DFT results

HSE run on cristobalite-like GeSe2 (I-42d) finished: theoretical E_gap = 2.18 eV [measured: GeSe2 (P21/c): band gap = 2.74 eV (at an unstated temperature)]